DFT results

According to r²SCAN, NiTa2H2 [I4cm] has an enthalpy of formation of -0.25 eV per atom. According to r²SCAN+rVV10, NbAlO4 [Pbcn] has an enthalpy of formation of -3.13 eV per atom. When WAg2O4 (phase not stated) is measured, the formation enthalpy is -221.2 kcal/mol (298 K). At the r²SCAN level, WAg2O4 [Pmn2_1] shows an enthalpy of formation of -1.34 eV per atom. At the r²SCAN+rVV10 level, SiAs [P63/mmc] shows an enthalpy of formation of -0.10 eV per atom. At the r²SCAN level, SiP2 [Pnnm] shows an enthalpy of formation of -0.11 eV per atom. As measured, NaNH2 (Fddd) has a formation enthalpy of -123.84 kJ/mol (298 K). At the r²SCAN+rVV10 level, NaNH2 [Ama2] shows an enthalpy of formation of -0.42 eV per atom. At the r²SCAN level, CdPb6TeO10 [C222_1] shows an enthalpy of formation of -1.27 eV per atom. At the r²SCAN+rVV10 level, Tl2I3Br [P4/mmm] shows an enthalpy of formation of -0.54 eV per atom. According to HSE, chalcopyrite-type SnZnSb2 has an enthalpy of formation of -0.12 eV per atom. At the r²SCAN+rVV10 level, Ba3PtTe2 [Immm] shows an enthalpy of formation of -1.59 eV per atom. According to r²SCAN, CuYSi [P6_3/mmc] has an enthalpy of formation of -0.74 eV per atom. In experiments on AlLiO2 (P41212), the formation enthalpy is -1190 kJ/mol (298 K, Kubaschewski's thermochemical tables). According to HSE, AlLiO2 [I-42d] has an enthalpy of formation of -2.81 eV per atom. At the r²SCAN level, YMgPt2 [Fm-3m] shows an enthalpy of formation of -1.06 eV per atom. According to r²SCAN+rVV10, Pb2LiRbTe3 [R3m] has an enthalpy of formation of -0.79 eV per atom. At the r²SCAN level, WTaAs2 [P-6m2] shows an enthalpy of formation of -0.24 eV per atom. At the HSE level, Cu3CsO2 [P-3m1] shows an enthalpy of formation of -0.79 eV per atom.